Simulation summary

CGe3Si2Ta2 in Cmm2, #35 by PBEsol → DOS near E_F (about ±0.2 eV) 0.594 states/eV per atom
Zr3N in P6322, on the lattice of Zr3O by SevenNet-0 (machine-learned potential) → Voigt–Reuss–Hill shear modulus 41.43 GPa, Young's modulus E in the Hill approximation 113.2 GPa, elastic stiffness c11 194.4 GPa, elastic stiffness c12 110.0 GPa, elastic stiffness c13 117.5 GPa, elastic stiffness c33 189.8 GPa
beta-InSe in P63/mmc, at 2 GPa by TASK → calculated direct band gap 1.581 eV [lab value: InSe (P63/mmc) at ambient pressure: band gap 1.28 eV]
CaGe2Pt in R-3m, #166, on the lattice of BaPtGe2 by r2SCAN → DOS near E_F (about ±0.2 eV) 0.309 states/eV per atom, mean Fermi speed 7.376 10⁵ m/s
Mo5Zr3 in Im-3m, #229 by PBEsol → V/N 17.2 Å³ per atom
Mg6SnSiNF in F-43m by PET-MAD-S 1.6 (machine-learned potential) → V/N 16.2 Å³ per atom
Mg7NiO8 in P4/mmm, #123 by rigid-ion Morse (force field) (remark: without LO-TO splitting) → highest phonon wavenumber at q = 0 (without LO–TO splitting) 670 cm^-1
CdMgO4Pb2 in Pmm2, #25 by r2SCAN+D3(BJ) → density ρ 7.374 g/cm^3, mean nearest-neighbour distance 2.120 angstrom, cell length a 3.994 angstrom, unit-cell parameter b 8.320 angstrom, cell length c 4.169 angstrom, mean distance between the lead site and the 4 closest atoms 2.344 angstrom
HfPt2SnTe8 in C2/m, #12 by LDA (remark: doubtful: it includes the strain energy of another functional's geometry) → formation energy from the elements -0.36 eV per atom
Al2FeIr2MnZr2 in P-4m2, #115 by PBEsol → V/N 14.6 Å³ per atom
Ag2C2O6Zn in P-3, #147 by r2SCAN+rVV10 → density ρ 5.173 g/cm^3, mean nearest-neighbour distance 1.549 angstrom, cell length a 5.073 angstrom, cell length c 5.777 angstrom, mean distance between the zinc site and the 6 closest atoms 2.098 angstrom
Al2Te3 in I41md, #109 by HSE06 → calculated direct band gap 2.680 eV, Voigt–Reuss–Hill shear modulus 12.35 GPa, Young's modulus E in the Hill approximation 30.72 GPa, elastic stiffness c11 52.17 GPa, elastic stiffness c12 10.57 GPa, elastic stiffness c13 7.20 GPa [lab value: Al2Te3 (wurtzite, P63mc): optical gap 2.2 eV (300 K)]
La6SiC2I6 in C2/m by r2SCAN+D3(BJ) → formation energy from the elements -1.35 eV per atom
Hf2GeSiO8 in I-4, +0.5% biaxial strain in the (001) plane by r2SCAN → cell length a 4.803 angstrom, cell length c 10.41 angstrom, density ρ 8.103 g/cm^3, mean nearest-neighbour distance 1.785 angstrom, distance from silicon to the closest atom in its first coordination shell 1.662 angstrom, maximum distance from Si to its first-shell neighbors 1.662 angstrom
ordered In0.75Ga0.25Se in P3m1, #156, -2.4% uniaxial strain along [11-20], other dimensions held by r2SCAN+D3(BJ) → mean nearest-neighbour distance 2.585 angstrom, distance from selenium to the closest atom in its first coordination shell 2.499 angstrom, maximum distance from Se to its first-shell neighbors 2.622 angstrom
Sc8TeO3 in I4mm by PBEsol → calculated bandgap energy 0.00 eV